Calculated properties

At the r2SCAN+rVV10 level, Ca2TiO4 [I4/mmm] shows a volume of 12.3 Å³/atom. According to hybrid DFT (HSE06), CaMgS2 [R-3m] has a computed least direct gap of 4.76 eV. According to r2SCAN+rVV10, KBa2GdSe4 [Cmcm] has a volume of 33.3 Å³/atom. At the DFT (r2SCAN) level, Li2CdGe [P-3m1] shows a formation energy of -0.33 eV/atom. At the DFT (r2SCAN) level, Li9MoTc7O32 [Amm2] shows a computed band gap of 3.02 eV. At the DFT-PBE level, TbAuIn [P-62m] shows a volume of 23.4 Å³/atom. In the lab, it shows a volume of 22.49 Å³/atom (diffraction). At the DFT (r2SCAN) level, CoCl2·2H2O [Immm] shows a formation energy of -1.02 eV/atom. In the lab, CoCl2(H2O)2 (C2/m) shows a formation enthalpy of -1.063 eV/atom (298.15 K). At the r2SCAN+U level, SrMnO3 [P63/mmc] shows a volume of 12.3 Å³/atom.